Calculated properties

Task: estimate the HSEsol result for the V$_\text{Ta}^{0}$ defect (site 2 of 3) in HfTa$_{5}$W$_{6}$ (C2/m, no. 12) (24 atoms per supercell).
Answer: density of states within about 0.4 eV of the Fermi level 0.768 states/eV per atom

Q: What does RS-DDH+SOC give for ordered Mg$_{0.375}$Zn$_{0.625}$Se$_{0.5}$Te$_{0.5}$ (Pm, no. 6)?
A: The calculated widest gap near the Fermi level is 1.996 eV and the calculated gap between filled and empty levels is 1.996 eV.

Q: What does r2SCAN+SOC give for the (110) surface of Ti$_{2}$Ga$_{3}$ (P4/m, no. 83) (13.2 Å thick film) (remark: doubtful: it includes the strain energy of another functional's geometry)?
A: The surface energy is 2.11 J/m².

Task: estimate the r²SCAN result for the (110) surface of MgHf$_{3}$Pt$_{2}$ (Pmc2$_{1}$, no. 26) (7.8 Å thick film).
Answer: work function 3.59 eV

Q: What does LDA give for Ag substituting for Mg in KMgTlSiTe4 (I222) (1 in 4) (remark: doubtful)?
A: The net spin moment of the cell is 0.053 μB and the largest spin moment on one atom is 0.008 μB.

Task: estimate the optB86b-vdW result for the (100) surface of chromium monoboride (Cmcm, no. 63) (8.7 Å thick film) (remark: doubtful: it includes the strain energy of another functional's geometry).
Answer: surface energy 4.54 J/m²

Q: What does PET-MAD-S 1.6 (machine-learned potential) give for the (0001) surface of Bi2Se3 (R-3c) (13.0 Å film)?
A: The surface energy is 0.33 J/m².

Q: What does revPBE0 give for the V$_\text{Te}^{0}$ defect (next to 3 Bi) in Ge$_{2}$Bi$_{2}$STe$_{4}$ (R3m, no. 160) (36 atoms per supercell)?
A: The calculated widest gap near the Fermi level is 0.795 eV and the calculated gap between filled and empty levels is 0.795 eV.

Q: What does mBEEF give for MnPd$_{8}$ (I4/mmm, no. 139)?
A: The net moment is 0.79 μB per atom.

Task: estimate the r²SCAN result for the v$_\text{V}^{0}$ defect (next to 4 Ta and 4 V) in TaV$_{2}$Ru (F$\bar{4}$3m, no. 216) (32-atom cell, chemical potentials of the pure elements).
Answer: defect formation energy 1.85 eV

Task: estimate the GGA-PBEsol result for Fe$_{4}$Co$_{3}$PtNi$_{2}$ (Amm2, no. 38).
Answer: net moment 1.65 μB per atom

Q: What does r²SCAN give for the (110) surface of gadolinium phosphide (Fm$\bar{3}$m, no. 225) (10.0 Å thick film)?
A: The surface energy is 1.57 J/m².

Q: What does GGA-PBEsol give for the (11$\bar{2}$0) surface of CaNiSi$_{2}$ (P6$_{3}$/mmc, no. 194) (5.8 Å thick film)?
A: The work function is 3.89 eV.

Task: estimate the r²SCAN result for the (100) surface of Au$_{3}$SnSb$_{2}$ (I4/mmm, no. 139) (8.0 Å thick film).
Answer: surface energy 0.67 J/m²

Task: estimate the BEEF-vdW result for the H$_\text{i}^{0}$ defect in SrLaAg$_{2}$Ge$_{2}$ (P$\bar{3}$m1, no. 164) (24 atoms per supercell).
Answer: density of states within about 0.4 eV of the Fermi level 0.493 states/eV per atom

Task: estimate the HSE result for the Mo$_\text{S}$ defect in gallium(II) sulfide (R$\bar{3}$m, no. 166) (1/14 substitution).
Answer: net spin moment of the cell 2 μB and largest spin moment on one atom 1.832 μB

Q: What does HSE give for the (100) surface of BaCuPS$_{4}$ (I$\bar{4}$, no. 82) (6.8 Å thick film)?
A: The surface energy is 0.12 J/m².

Task: estimate the HSE result for the Ti$_\text{Bi}$ defect in AgP$_{2}$BiS$_{6}$ (P$\bar{1}$, no. 2) (1/4 substitution).
Answer: calculated widest gap near the Fermi level 2.361 eV, calculated gap between filled and empty levels 2.361 eV, net spin moment of the cell 1 μB and largest spin moment on one atom 0.873 μB
In experiments on undoped AgP2BiS6 (P-1), the band gap is 1.7 eV (powder, 295 K, diffuse reflectance).

Q: What does HSE give for Cs2MoOF5 (I4mm)?
A: The energy of formation is -2.78 eV per atom.

Task: estimate the WC result for the V$_\text{O}^{0}$ defect (2-fold site) in K$_{2}$MoO$_{3}$S (C2/m, no. 12) (28-atom cell, chemical potentials of the pure elements) (remark: doubtful: it includes the strain energy of another functional's geometry).
Answer: defect formation energy 4.97 eV

Q: What does HSEsol give for the (110) surface of Ti$_{2}$PdCu$_{2}$ (P4/nmm, no. 129) (6.7 Å thick film)?
A: The density of states within about 0.2 eV of the Fermi level is 0.485 states/eV per atom.

Task: estimate the r²SCAN result for the Li$_\text{i}^{0}$ defect in ordered InP$_{0.125}$As$_{0.75}$Sb$_{0.125}$ (Fmm2, no. 42) (32-atom cell, chemical potentials of the pure elements) (remark: doubtful).
Answer: defect formation energy -0.25 eV

Task: estimate the HISS result for a sheet of Hf4ZrSe10 (C2/m) (2 layers).
Answer: ionization potential 6.42 eV

Q: What does GGA-PBEsol give for the Bi$_\text{Co}$ defect in Heusler NbCo$_{2}$Al (Fm$\bar{3}$m, no. 225) (1/16 substitution)?
A: The substitution energy is 4.62 eV.

Q: What does r²SCAN give for Sr$_{4}$Ag (I4/m, no. 87)?
A: The calculated band gap is 0.00 eV.

Q: What does PET-MAD-S 1.6 (machine-learned potential) give for BaHCl2 (P2/m)?
A: The bulk modulus is 33 GPa.

Task: estimate the r²SCAN result for a neutral P vacancy (site 1 of 6) in GaB2P3 (Cm) (24-atom cell).
Answer: net spin moment of the cell 1 μB and largest spin moment on one atom 0.319 μB

Q: What does optB88-vdW give for the (100) surface of HfIr$_{2}$In (I4/mmm, no. 139) (6.4 Å thick film)?
A: The work function is 4.50 eV.

Q: What does HSE06+D3(BJ) give for Se substituting for Te (site 2 of 3) in HfPd2Te6 (P-3m1) (1 in 24)?
A: The density of states within about 0.4 eV of the Fermi level is 0.358 states/eV per atom.

Q: What does GGA-PBEsol give for ordered In$_{0.5}$Al$_{0.5}$As$_{0.5}$Sb$_{0.5}$ (Pmmn, no. 59)?
A: The density of states within about 0.2 eV of the Fermi level is 0.390 states/eV per atom.

Q: What does r²SCAN give for the (010) surface of Cr$_{4}$Ni (Fmmm, no. 69) (7.7 Å thick film)?
A: The surface energy is 3.26 J/m².

Q: What does HSE give for AgCu$_{5}$P (P4/mmm, no. 123)?
A: The density of states within about 0.4 eV of the Fermi level is 0.245 states/eV per atom.